Simulation summary

[DFT (r2SCAN)] MgVS2 in R-3m: shear modulus = 58 GPa, Young's modulus = 143 GPa
[r²SCAN+rVV10] C₄H₈S₂ in P1̄, triclinic: volume = 10 Å³/atom
[r²SCAN+U+rVV10] MoTl₃Cl₅ in Aem2, orthorhombic: density = 5.64 g/cm³
[hybrid DFT (HSE06)] NiMnS2 in P-3m1: computed band gap = 2.1 eV
[DFT-PBE] BeB5P3 in P-42m: formation energy = -0.1 eV/atom
[DFT (r2SCAN)] Cs2NaCmCl6 in Fm-3m: volume = 32 Å³/atom
[DFT-PBE] CaTbMg2 in Fm-3m: density = 3.53 g/cm³, energy above competing phases = 24 meV/atom, states at Fermi level = 1.00 per eV per atom
[DFT (r2SCAN)] PtNiO₂ in P6₃/mmc, hexagonal: volume = 11 Å³/atom
[r²SCAN+rVV10] AuRb₄Cl₅ in C2/m, monoclinic: volume = 29 Å³/atom
[DFT-PBE] Ti2CoBe in Fm-3m: largest atomic moment = 0.98 μB, magnetisation = 0.00 T, size of the spin polarisation at Fermi level = 0.0 %, lead of parallel spins over the best other order = -32 meV per magnetic atom
[DFT (r2SCAN)] Tc₂TiO₆ in P4₂/mnm, tetragonal: largest atomic moment = 1.58 μB, magnetisation = 0.00 T, lead of parallel spins over the best other order = -137 meV per magnetic atom
[r²SCAN+U] CoB₂O₄ (cobalt metaborate) in I4̄2d, tetragonal: magnetic moment = 0.0 μB/atom
[an optimally tuned hybrid (PBE-based, with a spin-orbit correction)] Li₆SbAs in I4₁/amd, tetragonal: computed excess of the least direct gap over the band gap, by the optimally tuned hybrid = 0.09 eV
[HSEsol] CuPt-ordered AlInP₂ in R3m, rhombohedral: volume = 23 Å³/atom
[DFT-PBE] Na₅Ge₄Cl in P4̄2m, tetragonal: formation energy = -0.4 eV/atom
[DFT (r2SCAN)] Al2O3 in Pbcn: formation energy = -3.2 eV/atom [experiment: Al2O3 (corundum, R-3c): formation enthalpy -1670 kJ/mol (293 K)]
[DFT (r2SCAN)] Be₂LiRb₃F₈ in P3̄m1, trigonal: computed band gap = 8.0 eV
[r²SCAN+U+rVV10] V₆O₅F₂ in R3̄m, rhombohedral: volume = 10 Å³/atom
[PBE0] BiSbF₆ in Cm, monoclinic: volume = 17 Å³/atom
[DFT-PBE] CsBrF₄ (cesium tetrafluorobromate) in I4/mcm, tetragonal: formation energy = -1.7 eV/atom
[hybrid DFT (HSE06)] Ba₃P₂S₈ (barium orthothiophosphate) in P3̄m1, trigonal: computed least direct gap = 2.99 eV
[DFT (r2SCAN)] CrW₈Nb in P4/mmm, tetragonal: density = 17.13 g/cm³, energy above competing phases = 61 meV/atom, cohesive energy = 7.33 eV/atom, states at Fermi level = 0.45 per eV per atom
[PBE0] Rb₂BaC₂O₆ in R3̄m, rhombohedral: volume = 18 Å³/atom
[DFT-PBE] Mn2O(PO4) in I41/amd: volume = 12 Å³/atom
[DFT (r2SCAN)] Ni₄CeLaAs₄ in P4/mmm, tetragonal: volume = 17 Å³/atom
[DFT (r2SCAN)] Na₄SiO₄ (sodium orthosilicate) in P4₂/nmc, tetragonal: magnetic moment = 0.0 μB/atom
[hybrid DFT (HSE06)] MgSO₄ (magnesium sulfate) in Pmn2₁, orthorhombic: magnetic moment = 0.0 μB/atom
[DFT (r2SCAN)] pyrochlore V₂Lu₂O₇: largest atomic moment = 0.83 μB, magnetisation = 0.19 T, size of the spin polarisation at Fermi level = 100 %, lead of parallel spins over the best other order = 9 meV per magnetic atom [experiment: ordered moment 0.97 μB (powder, for V, 5 K, SQUID saturation moment per V), net moment 0.176 μB/atom (at 5 K, by magnetisation measurements, on a polycrystal)]
[r²SCAN+rVV10] Rb2AuBr4 in P2/m: volume = 35 Å³/atom
[G0W0 with the Bethe-Salpeter equation (from r²SCAN)] Li₂Si₂O₅ (lithium disilicate) in Ccc2, orthorhombic: energy of the lowest direct exciton by G0W0 and the Bethe-Salpeter equation = 7.91 eV, computed binding energy of the exciton that the optical gap counts = 1.18 eV
[r²SCAN+rVV10] Li2GeC3I4 in P-3m1: magnetic moment = 0.0 μB/atom
[an optimally tuned hybrid (PBE-based, with a spin-orbit correction)] Zn₃MgSe₄ in P4̄3m, cubic: computed excess of the least direct gap over the band gap, by the optimally tuned hybrid = 0.00 eV